hexagonal Ti3C2Si [P63/mmc], -3% biaxial strain in the (0001) plane; GGA-PBE; volume 11.6 Å³/atom [expt.: unstrained Ti3C2Si (P63/mmc): volume 12.06 Å³/atom (diffraction)]